tetragonal AcNaO2 (space group #141)
functional: r2SCAN, of the electrons alone, at long wavelengths
refractive index: 1.869
birefringence: 0.043

rhombohedral CaBaNH (space group #166)
functional: r2SCAN+rVV10
volume: 18.8 Å³/atom

tetragonal ZnK2Sb4 (space group #122)
functional: r2SCAN+rVV10
field gradient Vzz at Sb: -34.62 10²¹ V/m²
asymmetry η of the gradient at Sb: 0.64
frequency of ¹²¹Sb's highest NQR line: 127.55 MHz

orthorhombic VLiCs2O4 (space group #31)
functional: G₀W₀@r2SCAN (with r2SCAN's spin-orbit coupling added)
calculated least direct gap by G0W0 with spin-orbit coupling: 6.62 eV
calculated excess of the least direct gap over the band gap by G0W0 with spin-orbit coupling: 0.00 eV

Zr4CoP (space group P4/mcc)
functional: r2SCAN+rVV10
remark: the magnetic order is undecided
largest atomic moment: 0.26 μB
magnetisation: 0.01 T
size of the spin polarisation at Fermi level: 1 %
lead of parallel spins over the best other order: 3 meV per magnetic atom

monoclinic GeF3 (space group #14)
functional: DFT (r2SCAN)
volume: 14.1 Å³/atom

tetragonal Zn2BaP2 (space group #139)
functional: DFT (r2SCAN)
electronic permittivity: 10.64
lowest optical vibration at Γ: 66 cm⁻¹
highest vibration at Γ, with the longitudinal shift: 311 cm⁻¹

Sb2SiS3F4 (space group P31m)
functional: r2SCAN+rVV10
formation energy: -1.81 eV/atom

RhSeCl (space group P63mc)
functional: r2SCAN+rVV10
volume: 20.6 Å³/atom

trigonal RhAgRb2I6 (space group #164)
functional: r2SCAN+rVV10
lowest optical vibration: -1 cm⁻¹
highest vibration at Γ, with the longitudinal shift: 198 cm⁻¹

orthorhombic FeRbS2 (space group #71)
functional: r2SCAN+rVV10
net magnetic moment: 0.00 μB/atom

monoclinic ordered Cs0.5Rb0.5Br3 (space group #11)
functional: DFT (r2SCAN)
density: 3.79 g/cm³
energy above competing phases: 0 meV/atom
cohesive energy: 2.26 eV/atom

cubic AlPd2Li (space group #225)
functional: DFT (r2SCAN)
formation energy: -0.81 eV/atom

SrCuSb (space group P63/mmc), temperature: 600, bands: hse06, doping: 20
functional: Boltzmann transport at a constant relaxation time (r2SCAN's bands fitted to HSE06's, with spin-orbit coupling)
Seebeck coefficient with 10²⁰ holes per cm³ at 600 K from the bands alone: 77 μV/K
conductivity mass with 10²⁰ holes per cm³ at 600 K: 0.25 mₑ
complexity factor with 10²⁰ holes per cm³ at 600 K: 1.2
peak power factor with holes at 600 K for 10 fs: 5.1 μW/(cm K²)
peak power factor with holes at 600 K for 10 fs along the best axis: 6.9 μW/(cm K²)
ratio of the best axis's peak power factor with holes at 600 K to the worst axis's at that doping: 4.2

cubic AlLiK2F6
functional: DFT (r2SCAN)
density: 3.15 g/cm³
energy above competing phases: -34 meV/atom
cohesive energy: 4.71 eV/atom
lab value: AlLiK2F6 (high-temperature form, P3m1): density 2.998 g/cm³ (single crystal, X-ray density, X-ray diffraction)

tetragonal BeSb2 (space group #115)
functional: r2SCAN+rVV10
density: 5.98 g/cm³
energy above competing phases: 434 meV/atom
cohesive energy: 2.72 eV/atom
states at Fermi level: 0.54 per eV per atom

rhombohedral IrAg2Cl6 (space group #148)
functional: vdW-DF3-opt2
formation energy: -0.63 eV/atom

rhombohedral Bi3KO6 (space group #146)
functional: a fit to the RPA's screening (on r2SCAN's bands)
inverse range of the screening: 1.25 Å⁻¹

monoclinic W3O12B2 (space group #3)
functional: DFT (r2SCAN)
net magnetic moment: 0.00 μB/atom

tetragonal AgHoPF (space group #129)
functional: DFT (r2SCAN)
density: 8.26 g/cm³
energy above competing phases: 132 meV/atom

NbAs2 (space group C2/m)
functional: r2SCAN+rVV10
volume: 18.1 Å³/atom
lab value: volume 18.01 Å³/atom (295 K, diffraction)

hexagonal ZnCaSi (space group #194)
functional: r2SCAN+rVV10
volume: 20.8 Å³/atom

tetragonal PdTa5Hf2 (space group #123)
functional: anisotropic Eliashberg theory in PBEsol
superconducting temperature by anisotropic Eliashberg theory: 4.7 K

monoclinic TiLuNa3O5 (space group #5)
functional: hybrid DFT (HSE06)
volume: 12.0 Å³/atom

monoclinic SrPF7 (space group #14)
functional: DFT (r2SCAN)
net magnetic moment: 0.00 μB/atom

chalcopyrite zinc germanium arsenide
functional: HSE06 with spin-orbit coupling
calculated band gap: 1.03 eV
lab value: band gap 1.16 eV (chalcopyrite)

triclinic Li5NbSi2O9·H2O (space group #1)
functional: DFT (r2SCAN)
density: 3.05 g/cm³
energy above competing phases: 103 meV/atom
cohesive energy: 5.23 eV/atom

Rb2PdBr4 (space group P4/mmm)
functional: hybrid DFT (HSE06)
calculated band gap: 2.67 eV

tetragonal NiCaBN (space group #129)
functional: DFT (r2SCAN)
density: 4.40 g/cm³
energy above competing phases: -63 meV/atom
cohesive energy: 5.41 eV/atom
states at Fermi level: 0.12 per eV per atom
lab value: density 4.309 g/cm³ (tetragonal, from X-ray cell)

cubic Be4ON2 (space group #227)
functional: DFT (r2SCAN)
formation energy: -1.53 eV/atom

monoclinic BiTlCl4 (space group #13)
functional: r2SCAN+rVV10
volume: 31.0 Å³/atom

hexagonal BiCuSr (space group #194), element: Sr
functional: a learned potential, harmonic, on a structure that the potential relaxed and DFT didn't
lowest optical phonon at Γ (negative if imaginary) by a learned potential: 55 cm⁻¹
highest phonon at Γ without the LO shift by a learned potential: 162 cm⁻¹
lowest phonon among the waves that double the cell (negative if imaginary) by a learned potential: 36 cm⁻¹
most imaginary phonon (negative, or 0 if there is none) by a learned potential: 0 cm⁻¹
top of the phonon spectrum by a learned potential: 169 cm⁻¹
mean phonon frequency by a learned potential: 101 cm⁻¹